First-principles data

## indium(III) oxide (In2O3) (P63/mmc), at 2 GPa
DFT (r2SCAN) results
cell volume per atom: 13.3 Å^3/atom
experimental value: In2O3 (R-3c) at ambient pressure: volume = 12.61 Å³/atom (diffraction)

## FeNiSi8 (Cmmm)
BEEF-vdW results
cell volume per atom: 14.3 Å^3/atom

## AgCuAl2Se4 (I-4)
PET-MAD-S 1.6+D3(BJ) (machine-learned potential) results
cell volume per atom: 22.7 Å^3/atom

## CaZnSbH (P3m1)
DFT (r2SCAN) results
cell volume per atom: 19.6 Å^3/atom

## TiNbZn2 (P4/mmm)
rev-vdW-DF2 results
cell volume per atom: 15.6 Å^3/atom

## titanium monoselenide (TiSe) (P63/mmc)
MACE-MPA-0 (machine-learned potential) results
cell volume per atom: 17.3 Å^3/atom
experimental value: volume = 17.06 Å³/atom (diffraction)

## W2Al (I4/mcm)
PET-OMat-S (machine-learned potential) results
cell volume per atom: 15.6 Å^3/atom

## Au2AgIn (I-4m2)
WC results
cell volume per atom: 18.1 Å^3/atom

## CdZn2HgSeTe3 (Cm), +2% biaxial strain in the (001) plane
DFT (r2SCAN) results
cell volume per atom: 30.7 Å^3/atom

## InAl2P3 (Immm)
hybrid DFT (HSE06) results
cell volume per atom: 17.5 Å^3/atom

## wurtzite indium antimonide (P63mc)
DFT (r2SCAN) results
cell volume per atom: 35.2 Å^3/atom
experimental value: InSb (F-43m): volume = 34.12 Å³/atom (diffraction)

## Ba3CaTe4 (Cmmm), +1% biaxial strain in the (001) plane
mBEEF results
cell volume per atom: 42.4 Å^3/atom